Task: estimate the DFT-r2SCAN result for BeCdSe₂ (Pmc2₁).
Answer: density 5.178 g/cm³, mean distance to the nearest neighbour 2.347 Å, lattice constant a 3.899 Å, lattice constant b 7.018 Å, lattice constant c 6.549 Å and mean distance from the Be site to its 4 nearest neighbours 2.272 Å

Q: What does MACE-MPA-0 (machine-learned potential) give for iron monoboride (Cmcm) (-1.2% (001) biaxial strain)?
A: The volume is 7.7 Å³ per atom.
In the lab, unstrained FeB (Pnma) shows a volume of 8.23 Å³/atom (300 K, diffraction).